DFT-LDA predicts that TaTiSe₄ (P2/m) has a density of states within about 0.2 eV of the Fermi level of 0.481 states/eV per atom.
SCAN gives Ca₂Au₂Ga₃Al (Cm) a density of states within about 0.2 eV of the Fermi level of 0.282 states/eV per atom.
HSE predicts that Ag7Zn3 (C2/m) has a density of states within about 0.2 eV of the Fermi level of 0.217 states/eV per atom.
MS2 gives Sr2CoAl (R3m) a density of states within about 0.2 eV of the Fermi level of 0.868 states/eV per atom and a mean Fermi velocity of 2.994 10⁵ m/s.
DFT-LDA gives VSi4 (Im-3m) a density of states within about 0.2 eV of the Fermi level of 0.529 states/eV per atom.
BEEF-vdW predicts that Co₇Ni (P6̄m2) has a density of states within about 0.2 eV of the Fermi level of 0.848 states/eV per atom, a spin polarisation near the Fermi level of -65.47 % and a largest spin moment on one atom of 1.627 μB.
DFT-LDA gives NbZn₂Tl (P4/mmm) a density of states within about 0.2 eV of the Fermi level of 0.250 states/eV per atom and a mean Fermi velocity of 6.414 10⁵ m/s.
DFT-LDA predicts that Pt₄Ag₃Sn (I4/mmm) has a density of states within about 0.2 eV of the Fermi level of 0.354 states/eV per atom.
GGA-PBEsol predicts that hexagonal zirconium monoxide (P6̄2m) has a density of states within about 0.2 eV of the Fermi level of 0.053 states/eV per atom.
Experimentally, Co (cubic close-packed (fcc), nanocrystalline, Fm-3m) has an ordered moment of 1.8 μB (film, 21.6 nm, for Co, 300 K, SQUID magnetometry). MGGAC gives β-cobalt a density of states within about 0.2 eV of the Fermi level of 0.591 states/eV per atom, a mean Fermi velocity of 5.433 10⁵ m/s, a spin polarisation near the Fermi level of -58.10 % and a largest spin moment on one atom of 1.888 μB.
GGA-PBEsol gives CuPS₂ (R3m) a density of states within about 0.2 eV of the Fermi level of 0.245 states/eV per atom and a mean Fermi velocity of 2.698 10⁵ m/s.
DFT-LDA predicts that VPt7 (Fm-3m) has a density of states within about 0.2 eV of the Fermi level of 1.454 states/eV per atom, a spin polarisation near the Fermi level of 27.25 % and a largest spin moment on one atom of 1.101 μB.
r²SCAN gives Ag₂MnI₆ (Fm3̄m) a density of states within about 0.2 eV of the Fermi level of 0.381 states/eV per atom, a spin polarisation near the Fermi level of 26.72 % and a largest spin moment on one atom of 3.648 μB.
GGA-PBEsol predicts that V5Ga4 (I4/mmm) (+2.25% biaxial strain in the (001) plane, other dimensions held) has a density of states within about 0.2 eV of the Fermi level of 0.561 states/eV per atom, an energy relative to the unstrained cell of 13.06 meV/atom and a mean in-plane stress, positive in tension of 6.493 GPa.
GGA-PBEsol predicts that Ir8Ni (I4/mmm) (-1.5% uniaxial strain along [100]) has a density of states within about 0.2 eV of the Fermi level of 1.049 states/eV per atom, an energy relative to the unstrained cell of 5.579 meV/atom and a uniaxial stress, positive in tension of -8.929 GPa.
HSE gives CoCuO₄ (Cmmm) (with the lattice vectors of IrCuO₄) a density of states within about 0.2 eV of the Fermi level of 0.172 states/eV per atom, a spin polarisation near the Fermi level of -100 % and a largest spin moment on one atom of 0.968 μB.
SCAN gives Zn₃PbTe₄ (Pm3̄m) a density of states within about 0.2 eV of the Fermi level of 0.245 states/eV per atom.
LAK gives Rh₃Ga (Fm3̄m) a density of states within about 0.2 eV of the Fermi level of 0.728 states/eV per atom, a mean Fermi velocity of 2.428 10⁵ m/s, a spin polarisation near the Fermi level of -63.06 % and a largest spin moment on one atom of 1.185 μB.
GGA-PBEsol gives Nb₇Ni (Im3̄m) a density of states within about 0.2 eV of the Fermi level of 0.947 states/eV per atom, a shear modulus (Hill average) of 63.52 GPa, a Young's modulus (Hill average) of 171.1 GPa, an elastic constant C11 of 297.4 GPa, an elastic constant C12 of 131.3 GPa and an elastic constant C44 of 53.05 GPa.
BLYP gives Fe₂WCSn (P4/mmm) (ε_biax = +2% in the (001) plane, all other strains zero) a density of states within about 0.2 eV of the Fermi level of 0.620 states/eV per atom, a spin polarisation near the Fermi level of -50.46 % and a largest spin moment on one atom of 1.983 μB.
DFT-LDA gives IrPt₂PdSi₄ (Pm) a density of states within about 0.2 eV of the Fermi level of 0.224 states/eV per atom.
optB86b-vdW gives Rh₄Zn₃As (I4/mmm) a density of states within about 0.2 eV of the Fermi level of 0.271 states/eV per atom.
r²SCAN predicts that IrCo3Ni2 (Amm2) has a density of states within about 0.2 eV of the Fermi level of 0.843 states/eV per atom, a spin polarisation near the Fermi level of -51.26 %, a shear modulus (Hill average) of 103.3 GPa, a Young's modulus (Hill average) of 270.8 GPa, a largest spin moment on one atom of 2.042 μB and a Poisson's ratio (Hill average) of 0.311.
PBEsol+D3(BJ) predicts that Cu₂HPTe₄ (P1) has a density of states within about 0.2 eV of the Fermi level of 0.095 states/eV per atom.
GGA-PBEsol predicts that Sc3C (R-3c) has a density of states within about 0.2 eV of the Fermi level of 1.374 states/eV per atom.
r2SCAN+SOC predicts that ZrNb2Si3Ge3 (C2) has a density of states within about 0.2 eV of the Fermi level of 0.222 states/eV per atom.
r²SCAN gives Rh₅Ni₂ (I4/mmm) (at a pressure of 6 GPa) a density of states within about 0.2 eV of the Fermi level of 1.276 states/eV per atom, a spin polarisation near the Fermi level of -17.39 % and a largest spin moment on one atom of 0.774 μB.
DFT-LDA gives MnRhNiAl (Pmmm) a density of states within about 0.2 eV of the Fermi level of 0.411 states/eV per atom, a mean Fermi velocity of 4.371 10⁵ m/s, a spin polarisation near the Fermi level of 4.91 %, a shear modulus (Hill average) of 74.57 GPa, a Young's modulus (Hill average) of 199.9 GPa and a largest spin moment on one atom of 3.370 μB.
r²SCAN predicts that Nb₄B₂TiSe (P6̄m2) has a density of states within about 0.2 eV of the Fermi level of 0.693 states/eV per atom.
MS2 gives MgSc₂Ir (P4/mmm) (under biaxial strain of +1% in the (110) plane) a density of states within about 0.2 eV of the Fermi level of 0.560 states/eV per atom and a mean Fermi velocity of 4.226 10⁵ m/s.
OFR2 predicts that NbMoTe₄ (Amm2) ([100] axis strained uniaxially by -1.6%) has a density of states within about 0.2 eV of the Fermi level of 0.620 states/eV per atom.
r²SCAN predicts that Co₃PtCu₂ (Amm2) has a density of states within about 0.2 eV of the Fermi level of 0.725 states/eV per atom, a spin polarisation near the Fermi level of -69.05 % and a largest spin moment on one atom of 2.055 μB.